Simulation summary

formula  space group  system  theory  remark  result  observed
CoIn4  Pm-3m, no. 221  -  SOGGA  without LO-TO splitting  highest Γ-point phonon frequency 297 cm^-1  -
α-PbO2  Pbcn  +2.4% shear strain between [001] and [100]  PET-MAD-S 1.6 (machine-learned potential)  without LO-TO splitting  highest Γ-point phonon frequency 621 cm^-1  unstrained PbO2 (P42/mnm): highest zone-centre phonon = 653 cm⁻¹ (Raman)
AsMnOSc  P4/nmm, no. 129  ε_biax = +0.5% in the (001) plane  DFT-PBEsol  -  volume per atom 13.7 Å³/atom  -
MgN2Ti  R-3m, no. 166  under 4.5 GPa pressure  B3PW91  -  volume per atom 9.5 Å³/atom  -
AlBNSb  Pmm2, no. 25  -  DFT-r2SCAN  -  lowest optical-branch frequency at the BZ center (negative for an imaginary mode) 131.0 cm^-1  -
FeRh4Ge3  P4/mmm  -  DFT-PBEsol  -  crystallographic density Dx 10.41 g cm⁻³; average nearest-neighbour interatomic distance 2.586 Å; lattice constant a 3.087 Å; cell length c 11.47 Å; Rh-site bond length averaged over the 14 nearest neighbours 2.784 Å  -
Cd2PbSTe3Zn  Amm2, no. 38  -  DFT-HSE06  -  calculated band gap 0.77 eV  -
Cd4SSe2Te  Cmmm, no. 65  -  LDA+U  -  calculated band gap 0.00 eV  -
Ag2Au2BaCa  P-3m1, no. 164  -  DFT-HSE06  -  volume per atom 26.5 Å³/atom  -
Ag2CdTiTe4  I-42m  -  DFT-PBEsol  doubtful: the gap is so narrow that the bands may be inverted  effective mass of electrons 0.83 mₑ  -
FLaTe  R-3m, no. 166  -  CAM-B3LYP  -  calculated lowest direct band-gap energy E_dir 5.010 eV  -
BrLiSZn  P3m1, no. 156  same cell size and shape as LiCdSBr  MN12-SX  -  calculated lowest direct band-gap energy E_dir 2.753 eV  -